First-principles data

Calculations on Yb2Sn2O7 [Fd-3m] with r2SCAN meta-GGA yield a K_0 of 186 GPa. In the lab, Yb2Sn2O7 (Fd-3m) shows a bulk modulus of 192.2 GPa (powder, ultrasonic resonance).